DFT results

Compound & Symmetry & Case & expt. & Method & Remark & Highest zone-center phonon frequency [cm-1] \\
\hline
ZnGa2Se4 & P-42m & - & ZnGa2Se4 (alloy, I-42m): highest zone-centre phonon 265.3 cm⁻¹ (Raman) & PET-OMat-S (machine-learned potential) & without LO-TO splitting & 257 \\
Nb2 Pd1 Si2 & Immm & ε_[100] = +1.5%, uniaxial & - & DFT (PBEsol) & without LO-TO splitting & 488 \\